{"compound": "Mn₅ZnGa₄", "space_group": "P4/mmm, #123", "method": "DFT (r2SCAN)", "density of states within about 0.2 eV of the Fermi level [states/eV per atom]": 0.471, "spin polarisation near the Fermi level [%]": -37.91, "largest spin moment on one atom [μB]": 3.067}
{"compound": "Ba₂TiNbO₆", "space_group": "P4/mmm, #123", "system": "[100]–[001] shear strain: +3.38%", "method": "DFT (r2SCAN)", "density of states within about 0.2 eV of the Fermi level [states/eV per atom]": 0.213, "energy relative to the unstrained cell [meV/atom]": 5.053, "shear stress [GPa]": 3.616}
{"compound": "AlAuB4", "space_group": "P6/mmm", "system": "at 6 GPa", "method": "DFT (r2SCAN)", "density of states within about 0.2 eV of the Fermi level [states/eV per atom]": 0.132}
{"compound": "TiGe₃", "space_group": "Cmcm, #63", "system": "at the lattice parameters of ScGe₃", "method": "DFT (r2SCAN)", "density of states within about 0.2 eV of the Fermi level [states/eV per atom]": 0.421}
{"compound": "Gd₂Rh₃Al", "space_group": "R3̄m, #166", "system": "at p = 5 GPa", "method": "hybrid DFT (HSE06)", "density of states within about 0.2 eV of the Fermi level [states/eV per atom]": 0.300, "spin polarisation near the Fermi level [%]": 18.60, "largest spin moment on one atom [μB]": 7.115}
{"compound": "Co4N", "space_group": "Pm-3m", "system": "at 4 GPa", "method": "vdW-DF2", "density of states within about 0.2 eV of the Fermi level [states/eV per atom]": 1.455, "spin polarisation near the Fermi level [%]": -79.87, "largest spin moment on one atom [μB]": 1.907, "experiment": "Co4N (Pm-3m): ordered moment 1.48 μB (film, for Co, 300 K, XMCD)"}
{"compound": "LuCu₂Al₃", "space_group": "P6/mmm, #191", "method": "rMS-RPBEl", "density of states within about 0.2 eV of the Fermi level [states/eV per atom]": 0.262}
{"compound": "LiMnAs", "space_group": "P4/nmm, #129", "method": "hybrid DFT (HSE06)", "remark": "not the ground state", "density of states within about 0.2 eV of the Fermi level [states/eV per atom]": 0.282, "spin polarisation near the Fermi level [%]": -0.76}
{"compound": "Mg2Sc6O", "space_group": "Fm-3m", "system": "-3.6% biaxial strain in the (001) plane, other dimensions held", "method": "AM05", "density of states within about 0.2 eV of the Fermi level [states/eV per atom]": 1.071}
{"compound": "WAs", "space_group": "Pnma, #62", "method": "hybrid DFT (HSE06)", "density of states within about 0.2 eV of the Fermi level [states/eV per atom]": 0.300, "shear modulus (Hill average) [GPa]": 96.89, "Young's modulus (Hill average) [GPa]": 251.7, "Poisson's ratio (Hill average)": 0.299, "longitudinal speed of sound in a polycrystal [km/s]": 5.024, "transverse speed of sound in a polycrystal [km/s]": 2.690}
{"compound": "LuCo₂As₂", "space_group": "I4/mmm, #139", "method": "HSE03", "density of states within about 0.2 eV of the Fermi level [states/eV per atom]": 0.247, "spin polarisation near the Fermi level [%]": -1.59, "largest spin moment on one atom [μB]": 1.122}
{"compound": "Ti2Au4Cd3", "space_group": "P-3m1", "method": "WC", "density of states within about 0.2 eV of the Fermi level [states/eV per atom]": 0.664}
{"compound": "NbRu₅Al₄", "space_group": "P4/mmm, #123", "method": "DFT (r2SCAN)", "density of states within about 0.2 eV of the Fermi level [states/eV per atom]": 0.581}
{"compound": "SnIrF₆", "space_group": "R3̄, #148", "method": "DFT-LDA", "density of states within about 0.2 eV of the Fermi level [states/eV per atom]": 0.584}
{"compound": "YPt₄Ag", "space_group": "F4̄3m, #216", "method": "DFT (r2SCAN)", "density of states within about 0.2 eV of the Fermi level [states/eV per atom]": 0.673}
{"compound": "Ta₃Os", "space_group": "Pm3̄n, #223", "system": "+0.75% uniaxial deformation along [110]", "method": "MS2", "density of states within about 0.2 eV of the Fermi level [states/eV per atom]": 0.585}